At the DFT (PBEsol) level, monoclinic Ti6CSe2 in C2/m (-3.6% biaxial strain parallel to (001), zero out-of-plane strain) shows a density of states within about 0.2 eV of the Fermi level of 0.611 states/eV per atom, an energy relative to the unstrained cell of 44.18 meV/atom and a mean in-plane stress, positive in tension of -14.85 GPa.
According to r2SCAN meta-GGA, rhombohedral VMn3Se6 (vanadium manganese selenide) in R-3 (under biaxial strain of +1.6% in the (0001) plane) has a density of states within about 0.2 eV of the Fermi level of 0.476 states/eV per atom, a spin polarisation near the Fermi level of 99.87 %, a largest spin moment on one atom of 4.180 μB, an energy relative to the unstrained cell of 3.188 meV/atom and a mean in-plane stress, positive in tension of 1.568 GPa.
At the DFT (PBEsol) level, tetragonal Sc3Au2Ag intermetallic in P4/mmm shows a density of states within about 0.2 eV of the Fermi level of 0.782 states/eV per atom, a shear modulus (Hill average) of 41.43 GPa, a Young's modulus (Hill average) of 110.2 GPa, an elastic constant C11 of 144.9 GPa, an elastic constant C12 of 90.96 GPa and an elastic constant C13 of 88.08 GPa.
At the r2SCAN meta-GGA level, tetragonal V2Cu5Ni intermetallic in P-4m2 shows a density of states within about 0.2 eV of the Fermi level of 0.754 states/eV per atom.
At the PBEsol+SOC level, tetragonal CrMnAl2 intermetallic in P4/mmm shows a density of states within about 0.2 eV of the Fermi level of 0.901 states/eV per atom, a largest spin moment on one atom of 2.324 μB and a largest orbital moment on one atom, in size of 0.024 μB.
At the vdW-DF level, monoclinic VZrS3Se in Pm ([010] axis strained uniaxially by -0.75%) shows a density of states within about 0.2 eV of the Fermi level of 0.500 states/eV per atom, a spin polarisation near the Fermi level of 87.65 % and a largest spin moment on one atom of 1.159 μB.
At the HSE12 level, tetragonal Zr4CoNi intermetallic in I422 shows a density of states within about 0.2 eV of the Fermi level of 0.641 states/eV per atom, an elastic constant C11 of 163.6 GPa, an elastic constant C12 of 167.0 GPa, an elastic constant C13 of 76.58 GPa, an elastic constant C33 of 167.6 GPa and an elastic constant C44 of 29.36 GPa.
At the r²SCAN+SOC level, monoclinic Ni4La2Sb2CN in C2/m shows a density of states within about 0.2 eV of the Fermi level of 0.674 states/eV per atom.
According to r2SCAN meta-GGA, sulvanite-type NbCu3Te4 has a density of states within about 0.2 eV of the Fermi level of 0.156 states/eV per atom.
According to r²SCAN+rVV10, rhombohedral Ni2AgAl4 intermetallic in R3m (with the lattice vectors of Ni2CuAl4) has a density of states within about 0.2 eV of the Fermi level of 0.383 states/eV per atom.
At the BEEF-vdW level, Zr6GaP2 in P-62m (remark: doubtful: the average over energy may be far from the value at the Fermi level itself, and can even change the other way) shows a density of states within about 0.2 eV of the Fermi level of 0.383 states/eV per atom.
According to DFT (PBEsol), hexagonal gallium selenide in P6_3/mmc has a density of states within about 0.2 eV of the Fermi level of 0.391 states/eV per atom, a mean Fermi velocity of 6.764 10⁵ m/s and an energy relative to the I4/mmm structure of 85.35 meV/atom.
At the DFT (PBEsol) level, trigonal Mg3Pd4Ga2 intermetallic in P-3m1 (under biaxial strain of +2.4% in the (0001) plane) shows a density of states within about 0.2 eV of the Fermi level of 0.370 states/eV per atom and a mean in-plane stress, positive in tension of 5.120 GPa.
At the vdW-DF2 level, orthorhombic MoCr2Ge (molybdenum chromium germanide) in Ama2 (under biaxial strain of -3% in the (010) plane) shows a density of states within about 0.2 eV of the Fermi level of 0.682 states/eV per atom.
According to DFT (PBEsol), C3Si7 in Cm (+0.8% biaxial strain in the (001) plane) has a density of states within about 0.2 eV of the Fermi level of 0.142 states/eV per atom, an energy relative to the unstrained cell of 1.341 meV/atom and a mean in-plane stress, positive in tension of 2.032 GPa.
At the SG4 level, tetragonal PdZn8 intermetallic in I4/mmm shows a density of states within about 0.2 eV of the Fermi level of 0.240 states/eV per atom.
At the vdW-DF2 level, tetragonal Ca2InBi5 intermetallic in I4/mmm shows a density of states within about 0.2 eV of the Fermi level of 0.614 states/eV per atom.
According to HSE06 hybrid DFT, hexagonal Sn4Si2TeSe in P-6m2 has a density of states within about 0.2 eV of the Fermi level of 0.349 states/eV per atom.
According to r2SCAN meta-GGA, tetragonal WIrCu intermetallic in I4mm has a density of states within about 0.2 eV of the Fermi level of 0.600 states/eV per atom and a mean Fermi velocity of 2.947 10⁵ m/s.
According to TPSS, tetragonal HfPd2Cu intermetallic in I4/mmm has a density of states within about 0.2 eV of the Fermi level of 0.380 states/eV per atom and a mean Fermi velocity of 5.363 10⁵ m/s.
Experiment gives FePt (P4/mmm) an ordered moment of 2.8 μB (for Fe, by neutron diffraction, on a bulk sample). According to r2SCAN meta-GGA, L10 FePt in P4/mmm (at 2 GPa) has a density of states within about 0.2 eV of the Fermi level of 0.562 states/eV per atom, a mean Fermi velocity of 5.801 10⁵ m/s, a spin polarisation near the Fermi level of -54.58 % and a largest spin moment on one atom of 3.338 μB.
According to r2SCAN meta-GGA, cubic Ba2MgMnO6 (barium magnesium manganese oxide) in Fm-3m has a density of states within about 0.2 eV of the Fermi level of 0.861 states/eV per atom, a spin polarisation near the Fermi level of 98.99 % and a largest spin moment on one atom of 2.317 μB.
According to TPSS, hexagonal Ti2InN (titanium indium nitride) in P6_3/mmc has a density of states within about 0.2 eV of the Fermi level of 0.550 states/eV per atom.
According to LDA (VWN), MgTiCdGa in Pmmm has a density of states within about 0.2 eV of the Fermi level of 0.483 states/eV per atom and a mean Fermi velocity of 4.165 10⁵ m/s.
At the HSEsol level, rhombohedral CoSc2O (cobalt scandium oxide) in R-3m ([0001] axis strained uniaxially by -1%) shows a density of states within about 0.2 eV of the Fermi level of 0.439 states/eV per atom, a mean Fermi velocity of 4.700 10⁵ m/s, an energy relative to the unstrained cell of 1.001 meV/atom and a uniaxial stress, positive in tension of -2.216 GPa.
At the DFT-LDA level, tetragonal HfZr4Zn intermetallic in P4/mmm (under biaxial strain of +1.5% in the (100) plane) shows a density of states within about 0.2 eV of the Fermi level of 1.344 states/eV per atom.
At the r2SCAN meta-GGA level, cubic TaCo2 intermetallic in Fd-3m shows a density of states within about 0.2 eV of the Fermi level of 0.794 states/eV per atom, a spin polarisation near the Fermi level of 19.57 % and a largest spin moment on one atom of 1.394 μB.
At the rVV10 level, 3R-tantalum diselenide (under an applied pressure of 6 GPa) shows a density of states within about 0.2 eV of the Fermi level of 0.801 states/eV per atom and a mean Fermi velocity of 2.810 10⁵ m/s.
At the DFT (PBEsol) level, monoclinic LaPt4CuGa2 intermetallic in C2/m (under biaxial strain of -0.75% in the (001) plane) (remark: doubtful: it relaxed to a cell whose proportions differ from the given one's by over 8%) shows a density of states within about 0.2 eV of the Fermi level of 0.411 states/eV per atom, an energy relative to the unstrained cell of 1.803 meV/atom and a mean in-plane stress, positive in tension of -2.135 GPa.
According to r2SCAN meta-GGA, MnIr5Al4 in P4/mmm has a density of states within about 0.2 eV of the Fermi level of 0.163 states/eV per atom, a spin polarisation near the Fermi level of 43.50 % and a largest spin moment on one atom of 3.946 μB.
At the BEEF-vdW level, Ti5In4 in I4/mmm shows a density of states within about 0.2 eV of the Fermi level of 0.835 states/eV per atom.
According to HSE06 hybrid DFT, tetragonal ScCoC2 (scandium cobalt carbide) in P4/nmm has a density of states within about 0.2 eV of the Fermi level of 0.083 states/eV per atom.